Formula & Symmetry & System & experiment & Method & Remark & Result \\
\hline
hexagonal Mg$_4$In$_3$(0001) surface & P6$_3$/m & 7.9-Å-thick slab & - & HISS & - & calculated energy band gap 0.00 eV \\
Cu1 K4 O2 Rb1 Se1 & P4/mmm & Cs_Rb defect, substituted fraction x = 1/4 & - & MACE-MPA-0 (machine-learned potential) & - & energy of substitution 0.12 eV \\
monoclinic LaP$_2$ & Cc & - & a = 12.505, b = 13.942, c = 8.883 Å (on the paper's own axes) & DFT (PBEsol) & - & lattice parameter a 12.37 angstrom; lattice parameter b 13.81 angstrom; cell length c 8.721 angstrom; angle between the a and c axes of the conventional cell 134.6 deg \\
orthorhombic LuSeO$_3$Cl(010) surface & Pnma & 3.4-Å-thick slab & - & DFT (PBEsol) & - & surface formation energy 0.47 J/m2 \\
Ta2Fe7NiRh2 & Cmm2 & close pair & - & PBEsol+DMFT & - & largest long-lived d-shell local moment in the paramagnetic state 1.450 μB; instantaneous d-shell moment (maximum over sites) 2.173 μB \\
rhombohedral Ca$_2$RhPt$_3$ & R-3m & point defect H$_{\mathrm{i}}$[0], 24-atom supercell, elemental reference states & - & HSE06 hybrid DFT & doubtful: it includes the strain energy of another functional's geometry & E$_{form}$ 0.27 eV \\
monoclinic Hg$_2$TeO$_4$ & P2/c & - & - & DFT (PBEsol) & - & electron effective mass m* 0.20 m0 \\
orthorhombic BaSr$_2$O$_3$(100) surface & Immm & 9.2-Å-thick slab & - & DFT (PBEsol) & - & E$_{vac}$ − E$_{CBM}$ 1.29 eV \\
monoclinic HgZn$_2$Te$_3$ & Cm & point defect Te$_{\mathrm{Hg}}$[0], calculated in a cell of 30 atoms & - & DFT-LDA & - & calculated largest eigenvalue gap in the neighborhood of the Fermi level 0.332 eV; calculated E$_{LUMO}$ − E$_{HOMO}$ 0.332 eV \\
rhombohedral InBiSe$_2$(10-10) surface & R-3m & 6.1-Å-thick slab & - & HSE06 hybrid DFT & - & E$_{vac}$ − E$_{CBM}$ 3.78 eV \\
hexagonal Li$_2$NbVSe$_4$ & P-6m2 & - & - & r2SCAN meta-GGA & doubtful: it includes the strain energy of another functional's geometry & enthalpy of formation -1.15 eV per atom \\
hexagonal WMo$_2$CrN$_4$ & P-6m2 & - & - & r2SCAN meta-GGA & - & enthalpy of formation -0.44 eV per atom \\
tetragonal TlS & I4/mcm & - & TlS (TlS II, α-NaFeO2 type, R-3m): optical gap 1.0 eV (298 K, metastable high-pressure phase, measured at ambient pressure; approximate, ±0.1 eV, optical absorption) & DFT (PBEsol) & - & calculated minimum vertical band gap 0.713 eV \\
trigonal Ba$_3$AlSb$_2$O$_9$ & P-3m1 & point defect S$_{\mathrm{O}}$ (next to 2 Sb), 1/18 substitution & - & MACE-MPA-0 (machine-learned potential) & - & energy of substitution 3.89 eV \\
monoclinic Mg$_3$PdZn & C2/m & - & - & r2SCAN meta-GGA & - & lattice parameter a 13.48 angstrom; lattice parameter b 4.591 angstrom; cell length c 5.701 angstrom; density 4.650 g/cc; mean NN distance 2.679 angstrom; angle between the a and c axes of the conventional cell 97.73 deg \\
B2 TiRu & - & point defect Nb$_{\mathrm{Ru}}$, 1/16 substitution & - & DFT (PBEsol) & - & energy of substitution 1.82 eV \\
tetragonal RhCoP(100) surface & P4/nmm & 8.7-Å-thick slab & - & HSE06 hybrid DFT & - & calculated energy band gap 0.00 eV \\
Ti2V2CN3 & R-3m & (11-20) surface, 4.4 Å film & - & r2SCAN meta-GGA & - & mean NN distance 1.975 angstrom; film thickness measured between the outermost atomic centers 3.147 angstrom; closest atom–atom distance 1.929 angstrom \\
monoclinic ordered AlP$_{0.125}$As$_{0.625}$Sb$_{0.25}$ & Pm & point defect P$_{\mathrm{As}}$[0] (site 5 of 5), calculated in a cell of 48 atoms & - & HSE06 hybrid DFT & - & calculated largest eigenvalue gap in the neighborhood of the Fermi level 1.469 eV; calculated E$_{LUMO}$ − E$_{HOMO}$ 1.469 eV \\
tetragonal CoNi$_3$Al$_2$ & P4mm & point defect V$_{\mathrm{Co}}$[0], calculated in a cell of 24 atoms & - & DFT (PBEsol) & doubtful & total spin moment m$_s$ of the cell 2.663 μB \\
FeB & Cmcm & - & FeB (Pnma): Young's modulus 343 GPa (298 K), Poisson's ratio 0.15 & PET-OMat-S (machine-learned potential) & - & G$_{VRH}$ 155.7 GPa; VRH Young's modulus 386.9 GPa; polycrystalline Poisson's ratio ν (Hill average) 0.242; polycrystalline longitudinal sound velocity 8.120 km/s; isotropic aggregate V$_S$ 4.734 km/s; elastic Debye temperature θ$_D$ 782.8 K \\
WSTe & - & two-dimensional crystal & - & HSE06 hybrid DFT & doubtful & E$_{vac}$ − E$_{VBM}$ 6.15 eV \\
MgRuGa & I4mm & (110) surface, 6.7 Å film & - & HSE06 hybrid DFT & doubtful: it includes the strain energy of another functional's geometry & surface formation energy 1.61 J/m2 \\
tetragonal CoPtNi$_2$Al$_4$ & P4mm & - & - & DFT (PBEsol) & - & enthalpy of formation -0.72 eV per atom \\
tetragonal La$_2$Pd$_5$Zn$_2$ & P4/mmm & - & - & DFT (PBEsol) & - & DOS within ~0.4 eV of E$_F$ 0.432 states/eV per atom \\
hexagonal Nb$_2$RhAl$_3$ & P6$_3$/mmc & point defect Rh$_{\mathrm{Al}}$[0], 36-atom supercell, elemental reference states & - & DFT (PBEsol) & - & E$_{form}$ 0.42 eV \\
monoclinic Sn$_3$Ge$_4$ & Cm & point defect V$_{\mathrm{Ge}}$[0] (site 2 of 8), 42-atom cell, Sn-rich growth conditions & - & rev-vdW-DF2 & doubtful: it includes the strain energy of another functional's geometry & E$_{form}$ 0.57 eV \\
monoclinic CaLa$_2$HfO$_6$ & P2$_1$/c & - & - & HSE06 hybrid DFT & - & cell volume per atom 14.5 Å³ per atom \\
orthorhombic ordered Hf$_{0.5}$Ti$_{0.5}$Se$_2$(110) surface & Imma & 5.2-Å-thick slab & - & DFT (PBEsol) & - & surface formation energy 0.48 J/m2 \\
trigonal Ti$_2$Ni$_3$Si$_4$(11-20) surface & P-3m1 & 3.8-Å-thick slab & - & HSE06 hybrid DFT & - & vacuum work function 4.40 eV \\
triclinic Mn$_2$ZnGa$_9$ & P1 & distant pair & - & CHGNet 0.3.0 (machine-learned potential) & - & pair interaction energy (negative = attractive) -0.047 eV \\
MgRh2 & Fd-3m & - & - & DFT (PBEsol) & - & enthalpy of formation -0.19 eV per atom \\